Relaxed structures from a DFT study of interstitial As in ZnInGaO4 (R3m); ordered model

They can include metastable forms, forms that only their symmetry keeps from distorting, and reference structures, such as a clean host or a free molecule. Many lattices were held, and may come from another functional.

A supercell with the defect (1 As, 9 Ga, 9 In, 36 O and 9 Zn atoms, charge +3), relaxed in r2SCAN:
64
Lattice="-4.9757 -8.6182 0 -9.9514 0 0 3.3171 -3.8303 -8.603" pbc="T T T"
Zn -6.733 -9.632 -8.289
Zn -3.212 -9.628 -8.324
Zn -4.97 -6.586 -8.323
O -3.271 -7.633 -8.054
O 0.018 -7.641 -8.088
O -1.634 -4.781 -8.088
O 1.647 -4.794 -8.051
O -8.349 -10.565 -8.023
O -4.972 -10.605 -8.019
O -1.596 -10.578 -8.047
O -6.697 -7.62 -8.019
O -4.984 -4.711 -8.046
O -3.301 -9.573 -6.167
O -4.965 -6.693 -6.166
Ga -11.577 -10.519 -6.076
Ga -4.969 -10.535 -6.067
O -9.949 -9.565 -6.088
O -6.643 -9.582 -6.124
Ga -9.977 -7.666 -6.136
Ga -6.632 -7.655 -6.066
Ga -3.289 -7.645 -6.059
O -1.654 -6.701 -6.123
Ga -8.299 -4.792 -6.141
Ga -4.947 -4.768 -6.076
Ga -1.676 -4.809 -6.136
O -3.306 -3.835 -6.088
Ga -8.323 -10.551 -6.026
O -8.31 -6.731 -5.959
O -6.608 -3.816 -5.994
O -0.032 -3.831 -5.96
O -8.278 -4.779 -4.206
O -11.658 -10.442 -4.126
O -4.932 -10.432 -4.133
O -10.06 -7.684 -4.137
O -6.526 -7.673 -4.132
O -3.337 -7.672 -4.146
O -4.921 -4.876 -4.126
O -1.733 -4.872 -4.138
O -3.316 -1.915 -4.104
In -8.304 -6.798 -3.431
In -6.547 -3.78 -3.391
In -0.088 -3.792 -3.433
In -11.659 -6.731 -3.081
In -9.951 -9.57 -3.016
In -6.639 -9.578 -3.016
In -13.269 -9.527 -3.041
In -4.933 -6.728 -3.042
In -3.312 -3.833 -3.016
O -8.284 -8.546 -2.062
O -5.021 -2.899 -2.055
O -1.591 -2.901 -2.063
O -11.627 -8.607 -1.979
O -4.971 -8.616 -1.979
O -3.316 -5.766 -1.98
O -9.706 -5.602 -2.044
O -6.89 -5.603 -2.022
O -8.298 -3.165 -2.024
As -8.309 -4.796 -1.187
Zn -8.297 -8.628 -0.103
Zn -4.956 -2.86 -0.077
Zn -1.671 -2.869 -0.103
Zn -11.587 -8.613 -0.016
Zn -4.99 -8.626 -0.027
Zn -3.302 -5.726 -0.016

A supercell with the defect (1 As, 25 Ga, 25 In, 100 O and 25 Zn atoms, charge +3), relaxed in r2SCAN:
176
Lattice="-8.2929 -4.7879 8.603 0 9.5758 8.603 -8.2929 4.7879 -8.603" pbc="T T T"
Ga -9.954 3.829 -6.145
Ga -6.613 3.805 -6.13
Ga -8.304 6.734 -6.13
O -8.264 4.804 -5.995
O -9.953 3.829 -4.216
O -6.58 3.747 -4.143
O -8.338 6.792 -4.143
In -8.205 4.839 -3.409
In -13.352 1.867 -3.096
In -6.554 1.867 -3.095
In -3.303 1.909 -3.062
In -9.953 7.754 -3.095
In -8.291 10.549 -3.062
In -4.959 4.779 -3.014
In -6.633 7.68 -3.014
O -5.001 2.853 -1.98
O -11.346 3.026 -2.023
O -8.558 3.026 -2.024
O -9.952 5.441 -2.026
O -6.697 5.71 -2.047
O -8.323 8.606 -1.98
As -9.951 3.832 -1.171
Zn -6.617 5.756 -0.062
Zn -4.952 2.881 -0.012
Zn -3.321 5.746 0.009
Zn -8.274 8.635 -0.012
Zn -4.978 8.615 0.009
Zn -11.703 2.819 0.368
Zn -8.198 2.819 0.368
Zn -9.951 5.854 0.369
O -3.307 1.892 0.536
O -8.308 10.554 0.536
O -13.335 1.877 0.587
O -9.951 1.858 0.629
O -6.568 1.875 0.588
O -11.66 4.817 0.629
O -8.243 4.817 0.629
O -4.996 4.784 0.551
O -6.648 7.645 0.551
O -9.953 7.738 0.588
Ga -11.607 -0.964 2.535
Ga -8.298 -0.965 2.536
Ga -5.001 -0.984 2.474
O -13.273 -0.014 2.519
O -6.633 -0.015 2.52
Ga -3.309 1.946 2.473
O -14.942 2.877 2.518
O -11.631 2.861 2.509
O -8.273 2.861 2.509
O -4.963 2.877 2.519
O -1.66 2.891 2.482
Ga -14.932 4.794 2.535
Ga -4.973 4.793 2.535
Ga -1.66 4.808 2.504
O -3.325 5.743 2.493
O -9.952 5.769 2.509
Ga -13.278 7.66 2.536
Ga -6.628 7.66 2.536
Ga -3.319 7.659 2.515
O -11.623 8.627 2.52
O -8.283 8.627 2.519
O -4.982 8.613 2.493
Ga -11.645 10.525 2.474
Ga -8.262 10.525 2.474
Ga -4.959 10.522 2.504
O -6.619 11.48 2.482
O -9.953 -0.021 2.57
O -3.35 0.016 2.608
Ga -13.319 1.886 2.595
Ga -9.952 1.875 2.625
Ga -6.586 1.885 2.595
Ga -11.645 4.808 2.625
Ga -8.258 4.808 2.625
O -13.287 5.755 2.57
O -6.617 5.755 2.57
Ga -9.953 7.718 2.595
O -9.954 11.455 2.607
O -11.622 -0.96 4.497
O -8.284 -0.961 4.497
O -5.032 -1.042 4.461
O -13.279 1.909 4.515
O -9.952 1.931 4.527
O -6.626 1.909 4.515
O -3.274 2.003 4.461
O -14.935 4.779 4.497
O -11.596 4.779 4.528
O -8.309 4.779 4.528
O -4.97 4.779 4.497
O -1.66 4.832 4.456
O -13.267 7.67 4.497
O -9.953 7.671 4.516
O -6.64 7.67 4.497
O -3.323 7.657 4.461
O -11.711 10.527 4.462
O -8.195 10.527 4.461
O -4.938 10.51 4.456
In -3.408 0.051 5.196
In -9.953 11.387 5.197
In -8.311 -2.879 5.541
In -3.322 5.761 5.541
In -14.941 8.606 5.542
In -4.965 8.606 5.541
In -1.66 8.617 5.504
In -9.953 -0.01 5.567
In -6.654 -0.009 5.59
In -11.614 2.87 5.626
In -8.291 2.87 5.626
In -4.979 2.892 5.589
In -13.278 5.749 5.567
In -9.953 5.748 5.626
In -6.628 5.749 5.567
In -11.628 8.606 5.59
In -8.278 8.606 5.59
O -9.953 -1.925 6.614
O -6.612 -1.935 6.623
O -11.612 0.946 6.638
O -8.293 0.946 6.638
O -4.916 0.922 6.556
O -13.28 3.834 6.638
O -6.626 3.834 6.638
O -3.29 3.818 6.622
O -14.936 6.706 6.614
O -11.621 6.709 6.638
O -8.285 6.709 6.638
O -4.97 6.707 6.614
O -1.66 6.712 6.591
O -13.275 9.605 6.623
O -9.953 9.646 6.557
O -6.631 9.605 6.622
O -3.31 9.57 6.591
O -9.953 3.83 6.652
Zn -4.995 0.968 8.543
Zn -1.66 6.7 8.535
Zn -9.952 9.554 8.543
Zn -3.321 9.576 8.535
Zn -9.952 -1.903 8.574
Zn -6.659 -1.907 8.59
Zn -8.291 0.957 8.612
Zn -9.953 3.829 8.623
Zn -6.636 3.826 8.612
Zn -3.339 3.847 8.59
Zn -14.918 6.697 8.574
Zn -11.61 6.705 8.612
Zn -8.298 6.704 8.612
Zn -4.989 6.695 8.573
Zn -6.631 9.549 8.59
Zn -13.274 9.55 8.59
O -8.304 -2.895 9.139
O -9.953 -0.002 9.145
O -13.271 5.745 9.145
O -6.636 5.745 9.145
O -3.306 5.766 9.139
O -14.953 8.62 9.139
O -4.953 8.618 9.139
O -6.616 -0.004 9.154
O -11.615 2.87 9.154
O -8.291 2.869 9.154
O -4.965 2.858 9.155
O -9.954 5.749 9.154
O -11.604 8.636 9.154
O -8.3 8.635 9.155
O -1.66 8.618 9.163
O -8.288 0.955 11.096
Ga -8.294 2.871 11.118
O -9.953 3.829 11.107
O -6.632 3.824 11.096
Ga -9.954 5.745 11.118
Ga -6.656 5.733 11.107
O -11.61 6.709 11.096
O -8.297 6.708 11.096
O -4.996 6.692 11.086
O -8.29 2.869 13.064
O -9.953 5.749 13.064
O -6.676 5.721 13.06
O -8.304 4.782 15.194
Zn -8.292 4.788 17.138

A supercell with the defect (1 As, 9 Ga, 9 In, 36 O and 9 Zn atoms, charge +3), relaxed in HSE06:
64
Lattice="-4.9688 -8.6062 0 -9.9376 0 0 3.3125 -3.825 -8.6122" pbc="T T T"
Zn -6.72 -9.616 -8.258
Zn -3.221 -9.614 -8.298
Zn -4.969 -6.588 -8.297
O 0.011 -7.637 -8.078
O -1.64 -4.776 -8.078
O -8.339 -10.551 -8.006
O -4.97 -10.591 -7.997
O -1.601 -10.562 -8.032
O -6.69 -7.613 -7.997
O -3.271 -7.625 -8.036
O 1.643 -4.788 -8.036
O -4.98 -4.71 -8.031
Ga -11.562 -10.509 -6.064
O -9.941 -9.554 -6.068
O -6.637 -9.57 -6.101
O -3.299 -9.563 -6.144
Ga -9.967 -7.659 -6.131
Ga -3.284 -7.634 -6.053
O -4.962 -6.683 -6.143
O -1.651 -6.692 -6.103
Ga -8.292 -4.788 -6.131
Ga -4.944 -4.76 -6.064
Ga -1.679 -4.803 -6.131
O -3.306 -3.833 -6.068
Ga -8.317 -10.54 -6.011
Ga -4.966 -10.525 -6.05
Ga -6.63 -7.645 -6.049
O -6.601 -3.812 -5.982
O -8.305 -6.725 -5.95
O -0.039 -3.83 -5.95
O -8.27 -4.775 -4.198
O -4.929 -10.427 -4.117
O -10.046 -7.673 -4.122
O -6.526 -7.661 -4.117
O -3.335 -7.663 -4.143
O -4.924 -4.869 -4.11
O -1.731 -4.864 -4.123
O -3.315 -1.914 -4.092
O -6.678 -1.83 -4.111
In -8.298 -6.79 -3.422
In -6.543 -3.778 -3.381
In -0.092 -3.791 -3.424
In -11.65 -6.726 -3.087
In -9.941 -9.559 -3.011
In -6.634 -9.568 -3.007
In -13.253 -9.51 -3.048
In -4.924 -6.723 -3.048
In -3.31 -3.83 -3.011
O -8.276 -8.541 -2.059
O -5.014 -2.895 -2.056
O -1.597 -2.896 -2.059
O -11.618 -8.595 -1.985
O -4.964 -8.604 -1.984
O -3.315 -5.764 -1.985
O -9.686 -5.59 -2.043
O -6.897 -5.59 -2.016
O -8.291 -3.177 -2.018
As -8.304 -4.792 -1.195
Zn -8.29 -8.616 -0.09
Zn -4.956 -2.86 -0.071
Zn -1.671 -2.869 -0.09
Zn -11.58 -8.601 -0.012
Zn -4.983 -8.614 -0.021
Zn -3.301 -5.727 -0.012

A supercell with the defect (1 As, 9 Ga, 9 In, 36 O and 9 Zn atoms, charge +3), relaxed in PBEsol:
64
Lattice="-4.9748 -8.6167 0 -9.9497 0 0 3.3166 -3.8296 -8.5971" pbc="T T T"
Zn -6.756 -9.643 -8.287
Zn -3.2 -9.638 -8.311
Zn -4.974 -6.568 -8.31
O -3.283 -7.639 -8.05
O 0.014 -7.643 -8.072
O -1.638 -4.781 -8.072
O -8.364 -10.573 -8.003
O -4.978 -10.593 -8.016
O -1.591 -10.586 -8.025
O -6.69 -7.629 -8.016
O 1.641 -4.795 -8.033
O -4.989 -4.7 -8.024
O -3.304 -9.576 -6.156
O -4.97 -6.693 -6.155
Ga -11.577 -10.523 -6.051
Ga -4.974 -10.535 -6.051
O -9.952 -9.565 -6.066
O -6.648 -9.583 -6.117
Ga -9.977 -7.667 -6.118
Ga -6.636 -7.658 -6.051
O -1.66 -6.705 -6.114
Ga -8.302 -4.794 -6.117
Ga -4.952 -4.765 -6.051
Ga -1.677 -4.809 -6.118
O -3.309 -3.839 -6.066
Ga -8.327 -10.553 -6.005
Ga -3.295 -7.648 -6.044
O -6.616 -3.821 -5.965
O -8.309 -6.732 -5.949
O -0.034 -3.831 -5.949
O -8.286 -4.784 -4.174
O -4.939 -10.436 -4.116
O -10.057 -7.681 -4.119
O -6.534 -7.676 -4.115
O -3.341 -7.674 -4.131
O -4.925 -4.875 -4.103
O -1.73 -4.871 -4.12
O -3.319 -1.917 -4.086
O -6.684 -1.828 -4.104
In -8.305 -6.795 -3.39
In -6.553 -3.783 -3.355
In -0.088 -3.794 -3.392
In -11.66 -6.732 -3.065
In -9.952 -9.57 -3.001
In -6.643 -9.579 -3.001
In -13.271 -9.529 -3.025
In -4.938 -6.729 -3.025
In -3.314 -3.834 -3.001
O -11.628 -8.608 -1.965
O -4.976 -8.617 -1.965
O -8.285 -8.549 -2.043
O -3.319 -5.766 -1.966
O -9.726 -5.613 -2.002
O -6.868 -5.614 -1.993
O -8.297 -3.141 -1.995
O -5.02 -2.898 -2.037
O -1.597 -2.9 -2.043
As -8.305 -4.793 -1.133
Zn -8.299 -8.628 -0.086
Zn -4.959 -2.862 -0.063
Zn -1.674 -2.87 -0.086
Zn -11.589 -8.617 -0.005
Zn -3.308 -5.726 -0.006
Zn -0.025 -0.013 -0.016
